Simulation summary

In the lab, YCl3 (C2/m) shows a = 6.92, b = 11.94, c = 6.44 Å (diffraction, on the paper's own axes). With rev-vdW-DF2, we obtain for YCl3 (yttrium trichloride) (space group C2/m) a lattice parameter along the a axis of 6.876 angstrom, a length of lattice vector b of 11.793 angstrom, a c-axis length of 6.367 angstrom and a β angle of 111.03 °.
Experimentally, La5Ge3 (P63/mcm) has a = 8.96, c = 6.8 Å (hexagonal). Calculations on La5Ge3 (space group P6_3/mcm) with SCAN yield a lattice parameter along the a axis of 9.095 angstrom and a c-axis length of 6.758 angstrom.
As measured, LuFe2 (Fd-3m) has a = 7.217 Å (MgCu2 type). With DFT-r2SCAN, we obtain for C15 LuFe2 (space group Fd-3m) a lattice parameter along the a axis of 7.239 angstrom.
With DFT-HSE06, we obtain for α-trilithium borate a lattice parameter along the a axis of 3.254 angstrom, a length of lattice vector b of 9.127 angstrom, a c-axis length of 8.288 angstrom and a β angle of 101.31 °.